HfZrTiN3 (Imm2), (010) surface, 8.9 Å film / PBEsol / mean distance to the closest neighbouring atom 2.127 Å / slab thickness between the outermost nuclei 6.775 Å / minimum atomic pair distance r_min 2.039 Å
NaLi3C2O6 (C2/m) / PBEsol / calculated bandgap energy 3.91 eV
ordered Cd0.5Zn0.5O (R3m, #160), (11-20) facet, t_film = 5.0 Å / PBEsol / calculated smallest valence-to-conduction band gap at the same k-point 1.064 eV
Fe3Sn (P63/mmc, #194), (0001) facet, t_film = 4.3 Å / r²SCAN (remark: doubtful: it includes the strain energy of another functional's geometry) / γ_surf 1.28 J/m^2
AgAsO3 (C2/c, #15) / SevenNet-0 (machine-learned potential) / E_f -0.86 eV per atom
ZrTiNbN3 (P3m1, #156), (11-20) facet, t_film = 7.7 Å / PBEsol / calculated bandgap energy 0.00 eV
ZrPtSi2 (Pmn21), Ir substituting for Pt, 1 in 8 / PBE (remark: doubtful: it includes the strain energy of another functional's geometry) / substitutional energy -0.14 eV
Pb3SnGe2P6 (P31m, #157) / PBE+D3(BJ) (remark: doubtful: the gap is so narrow that the bands may be inverted) / hole effective mass (harmonic mean over directions) 0.452 m0
fluorite CdF2 (Fm-3m), (110) surface, 11.2 Å film / LDA / IP 7.64 eV; vs experiment: CdF2 (Fm-3m): ionisation energy = 11.7 eV (photoemission threshold, Ar-sputtered and annealed surface, UPS)
NiRu (P4/mmm, #123) / SevenNet-l3i5 (machine-learned potential) / volume 12.3 Å3/atom
Zr2WTiSe8 (C2/m, #12), 2D sheet, layer count 1 / LDA (remark: doubtful: it includes the strain energy of another functional's geometry) / E_f -0.95 eV per atom
ordered Hf0.5Zr0.5N (P-6m2, #187), Ti-on-Zr substitution, 1 out of 9 / vdW-DF-C09 / average DOS within approximately ±0.4 eV of the Fermi level 0.262 states/eV per atom
ordered In2Si1.5Ge0.5O7 (R-3m, #166) / r2SCAN0 / calculated bandgap energy 4.34 eV
KLuF4 (R-3m), (11-20) surface, 7.8 Å film / revPBE / electron affinity χ 1.07 eV
Mo2SSe3 (P-6m2), neutral Se-on-Mo antisite (site 2 of 3), 36-atom cell, from the pure elements / PBE+D3(BJ) / ΔEf 5.07 eV
rock-salt YN (Fm-3m), (001) surface, 12.3 Å film / PBEsol / calculated smallest valence-to-conduction band gap at the same k-point 0.153 eV; vs experiment: bulk YN (Fm-3m): smallest direct gap = 1.45 eV (powder, optical absorption edge)
HfVSe4 (P2/m, #10), 2D sheet, 2L / PBEsol / net spin moment 0.18 μB/atom
Sc2VN3 (P-3m1, #164), (10-10) facet, t_film = 5.3 Å / PBE / workfunction 2.98 eV
PdPt2Ni (Pmmm, #47) / PBE / volume 14.5 Å3/atom
InN (F-43m) / PBE+D4 / calculated bandgap energy 0.00 eV; vs experiment: band gap = 0.61 eV (zincblende, direct)
NiCu (P-6m2, #187) / PBEsol / average DOS within approximately ±0.2 eV of the Fermi level 0.886 states/eV per atom / average Fermi velocity 3.232 10⁵ m/s / spin polarization near the Fermi level -24.70 % / maximum local spin moment 0.189 Bohr magnetons
FePdSn2Pb2 (C2, #5) / SevenNet-0 (machine-learned potential) / bulk modulus K 69 GPa
W2MoReSe8 (Pmm2) / r2SCAN+D3(BJ) / cell length a 3.283 Å / cell parameter along the b axis 13.05 Å / unit-cell edge length c 5.728 Å
orthorhombic PtSi, (010) facet, t_film = 5.4 Å / r²SCAN / average DOS within approximately ±0.4 eV of the Fermi level 0.393 states/eV per atom
ordered AgTaS1.5Te1.5 (Amm2, #38), Zn-on-Ag substitution, 1 out of 6 / r²SCAN (remark: doubtful: it includes the strain energy of another functional's geometry) / substitutional energy -0.09 eV
TaTi2C3 (Immm, #71), (010) facet, t_film = 6.6 Å / PBE / γ_surf 1.58 J/m^2
CrTaN2 (Cm, #8), (010) facet, t_film = 4.1 Å / PBEsol (remark: not the ground state) / mean distance to the closest neighbouring atom 1.959 Å / slab thickness between the outermost nuclei 2.239 Å / minimum atomic pair distance r_min 1.884 Å
ordered In0.75Ga0.25P0.125As0.875 (Pm, #6), Zn-on-Ga substitution (next to 3 As and 1 P), 1 out of 4 / r²SCAN / cell length a 5.960 Å / cell parameter along the b axis 4.204 Å / unit-cell edge length c 16.96 Å / ⟨dNN⟩ (dopant site, 4-fold coordination) 2.469 Å / volume change per atom -0.243 %
In3NPAs (P3m1) / r²SCAN / calculated highest occupied to lowest unoccupied eigenvalue gap 0.000 eV
ZnIn2S4, neutral Zn vacancy defect in a sheet, 28-atom supercell / PBE (remark: doubtful) / workfunction 6.82 eV
CoNi2Cu (Pmm2), (110) surface, 4.0 Å film / PBEsol / mean distance to the closest neighbouring atom 2.364 Å / slab thickness between the outermost nuclei 2.156 Å / minimum atomic pair distance r_min 2.296 Å
beta-LiAl (Fd-3m), (110) surface, 6.7 Å film / PBE / γ_surf 0.73 J/m^2